Calculations on the (10-14) surface of Zr2Nb2C3 (R-3m) with r²SCAN yield a WF of 3.26 eV.
With r2SCAN+DMFT at 600 K with a fixed double counting, paramagnetic, we obtain for ZnFe₁₄Ge (Cmmm) a DMFT-calculated electronic gap of the paramagnet of 0.0 eV, a largest equal-time local moment along one axis in DMFT of 2.49 μB and a largest persistent on-site moment along one axis in the paramagnetic DMFT solution of 2.12 μB.
With r²SCAN, we obtain for V₂Ta₂C₃ (C2/m) a shear modulus G of 144 GPa and a Young's modulus of 361 GPa.
Calculations on trinickel silicide (P6₃/mmc) with r²SCAN yield a shear modulus G of 79 GPa and a Young's modulus of 213 GPa. Experimentally, Ni3Si (Pm-3m) has a Young's modulus of 139.3 GPa.
Calculations on HgAg₂SiTeS₃ (Cm) with r2SCAN+rVV10 yield a calculated density of 5.84 g cm⁻³, an E_compound − E_competing phases of 68 meV atom⁻¹ and an energy of cohesion of 3.27 eV atom⁻¹.
Calculations on MnMoHf (Imma) with r²SCAN yield a computed energy gap of 0.00 eV.
With r²SCAN, we obtain for Fe3C (P6322) a maximum magnetic moment on an individual atom of 2.31 μB, a magnetic polarization J of 2.00 T, an absolute spin polarisation at the Fermi level of 45 % and an energy of the lowest non-ferromagnetic order relative to the ferromagnetic state of 27 meV per magnetic atom. Measurements on Fe3C (Pnma) find a saturation magnetisation of 1.5 T.
Calculations on NaCl-type scandium monoselenide with r²SCAN yield a calculated density of 5.06 g cm⁻³, an E_compound − E_competing phases of 33 meV atom⁻¹, an energy of cohesion of 5.08 eV atom⁻¹ and a DOS at the Fermi level of 0.60 per eV per atom.
With r²SCAN, we obtain for NiHf₂P (P2₁/m) a net spin moment of 0.00 μ_B/atom.
Calculations on the (10-11) surface of Ba3V2O8 (R-3m) with r2SCAN+rVV10 yield a surface energy σ of 0.82 J m⁻².
Calculations on NiTiAs (Pnma) with r²SCAN yield a bulk elastic modulus of 177 GPa.
Calculations on the (201̄) AlCuTeSe surface (Cc) with r2SCAN+rVV10 yield a surface energy σ of 0.55 J m⁻².
With r²SCAN, we obtain for the (001) surface of PbO (P4/nmm) a VBM depth below vacuum of 4.40 eV.
With r²SCAN, we obtain for Ga₄Sc₃Li (I4/mmm) a calculated density of 4.87 g cm⁻³, an E_compound − E_competing phases of 51 meV atom⁻¹, an energy of cohesion of 3.68 eV atom⁻¹ and a DOS at the Fermi level of 0.52 per eV per atom.
Calculations on Ti5Si2C3 (R-3m) with PBEsol+DMFT at 600 K with a fixed double counting, paramagnetic yield a DMFT-calculated electronic gap of the paramagnet of 0.0 eV, a DMFT mass enhancement of 1.11, a DMFT electronic specific heat coefficient per formula unit of 6.7 mJ/(mol K²), a largest equal-time local moment along one axis in DMFT of 1.56 μB and a largest persistent on-site moment along one axis in the paramagnetic DMFT solution of 0.08 μB.
Calculations on sodium indate (R3̄m) with the relaxation of a second structure type (r2SCAN) yield a DFT energy gap change ΔE_g (initial phase → chalcopyrite) of -0.76 eV and a volume change on transformation to the chalcopyrite structure of 24.8 %.
With derived from the RPA on the volume (on r2SCAN's orbitals), we obtain for rock-salt magnesia a mass density ρ within the random phase approximation (RPA) of 3.613 g cm⁻³. In experiments on MgO (Fm-3m), the density is 3.58 g/cm³ (Irtran 5).
With r²SCAN, we obtain for the (10-10) surface of Sr3ZnAs2O9 (P-3m1) (remark: perhaps lowered by a distortion) a surface energy σ of 0.58 J m⁻².
Calculations on barium manganese arsenide (I4/mmm) with r²SCAN yield a calculated density of 5.64 g cm⁻³, an E_compound − E_competing phases of -183 meV atom⁻¹ and an energy of cohesion of 3.84 eV atom⁻¹.
Calculations on Sr2Ge (Fm-3m) with r²SCAN yield an atomic volume of 37.2 Å³/atom. Experimentally, Sr2Ge (Pnma) has a volume of 33.67 Å³/atom (diffraction).
Calculations on Rh₃Fe₁₃ (P4/mmm) with r²SCAN yield a formation energy from the elements of -0.12 eV atom⁻¹.
Calculations on Mn₃Rb₂O₄ (C2/c) with derived from the RPA on the spins' coupling (on r2SCAN+U's orbitals) yield an absolute total-energy difference between ferromagnetic order and the most favorable alternative spin ordering in the random-phase approximation of 132 meV per magnetic atom.
With r²SCAN, we obtain for the (101̄) Ti₂PbO₆ surface (C2/m) a surface energy σ of 0.84 J m⁻².
Calculations on TiCd₂O₄ (P4₃22) with r²SCAN yield a calculated density of 6.13 g cm⁻³, an E_compound − E_competing phases of 32 meV atom⁻¹ and an energy of cohesion of 4.74 eV atom⁻¹.
Calculations on calcium selenate (Pnma) with derived from diffusion Monte Carlo on cohesion (with LDA's fixed nodes) and from the RPA on formation and cohesion (on r2SCAN's orbitals) yield a cohesive energy missed by the RPA of 0.21 eV atom⁻¹.
Calculations on the (100) surface of Al2Se3 (Cc) with r²SCAN (remark: perhaps lowered by a distortion) yield a surface energy σ of 0.51 J m⁻².
With r²SCAN, we obtain for Ga₄Fe₈Y (I4/mmm) an atomic volume of 14.0 Å³/atom.
Calculations on Ru3Al2Si (Cmmm) with r²SCAN yield a net spin moment of 0.00 μ_B/atom.
With r2SCAN+rVV10, we obtain for CaB₂C₂ (I4/mcm) a bulk elastic modulus of 145 GPa.
Calculations on Cu₅Mn (C2/m) with r²SCAN yield a shear modulus G of 57 GPa and a Young's modulus of 150 GPa.
With r²SCAN, we obtain for the (213̄0) PtZr₆Sb₂ surface (P6̄2m) a surface energy σ of 1.71 J m⁻².
Calculations on cesium tetrathioarsenate (I4̄3m) with HSE yield a computed E_g (direct) of 3.48 eV and a computed SOC-corrected band gap of 3.42 eV.